Ge_i^{0} in GeSi11 in P3m1 (48-atom cell) was studied in DFT (PBEsol), where its max. displacement of host atoms equals 1.661 Å.
Measurements on MoSi2 (I4/mmm) find a formation enthalpy of -132 kJ/mol (298 K, Knudsen effusion). hexagonal MoSi2 was studied in PET-OMat-S (machine-learned potential), where its formation energy equals -0.4 eV/atom.
the ordered PdGe0.5Si0.5(010) surface in P21/m (7.0 Å film) was studied in DFT (PBEsol), where its nearest-neighbor distance averaged over all atoms equals 2.397 Å, its film thickness measured between the outermost atomic centers equals 5.315 Å and its minimum interatomic distance equals 2.345 Å.
Si_Ge^{0} in ordered ZnSi0.5Ge0.5As2 in I-4 (40-atom cell) was studied in DFT (r2SCAN), where its mean outward relaxation of the nearest neighbours around the defect equals -0.065 Å and its max. displacement of host atoms equals 0.066 Å.
MoN in P63/mmc was studied in rSCAN, where its density of electronic states g(E) within roughly 0.4 eV on either side of the Fermi level equals 0.383 states/eV per atom.
The (110) surface of SnSiO4 in C2221 (15.8 Å film) was studied in HSE06@PBE, where its IP equals 9.6 eV.
the Zr3CN(0001) surface in R-3 (10.5 Å film) was studied in DFT (PBE), where its electron work function equals 4.1 eV.
Within PET-MAD-S 1.6+D3(BJ) (machine-learned potential), ZrSnS4 in P2/m is found to have a minimum optical phonon frequency ω_min at the Γ point (imaginary modes negative) of 61.37 cm⁻¹.
ordered Cd0.25Hg0.75S in P-43m was studied in DFT (PBEsol), where its volume per atom equals 25 Å3/atom.
A (100)-oriented film of BaSi (about 7 Å thick, with La for the outermost Ba) was studied in DFT (PBEsol), where its density of electronic states g(E) within roughly 0.2 eV on either side of the Fermi level equals 1.175 states/eV per atom.
InAlO3 in C2/m was studied in DFT (PBE), where its volume per atom equals 12 Å3/atom.
Within DFT (PBE), V_Br^{0} in a sheet of TaAsBr (36-atom cell) is found to have a vertical height h between the lowest and highest atoms of 3.946 Å, a mean outward relaxation of the nearest neighbours around the defect of 0.805 Å and a max. displacement of host atoms of 1.151 Å.
In the lab, undoped ZnO (zinc blende, F-43m) shows a band gap of 3.27 eV. V_Zn^{0} in zinc-blende ZnO (32-atom cell) was studied in PBE0, where its calculated max. energy gap near E_F equals 2.039 eV, its calculated HOMO-LUMO gap equals 0.000 eV and its largest on-site spin moment equals 0.341 Bohr magnetons.
the L21 MnAu2Al(110) surface (4.5 Å film) was studied in LDA (VWN) (remark: doubtful: it includes the strain energy of another functional's geometry), where its γ_surf equals 1.4 J/m².
the YHfCoNi(010) surface in Pmc21 (15.4 Å film) was studied in DFT (PBE), where its nearest-neighbor distance averaged over all atoms equals 2.571 Å, its film thickness measured between the outermost atomic centers equals 14.43 Å and its minimum interatomic distance equals 2.402 Å.
Ca3SnTa4O14 in R-3m was studied in PBE0, where its calculated band gap E_g equals 2.9 eV.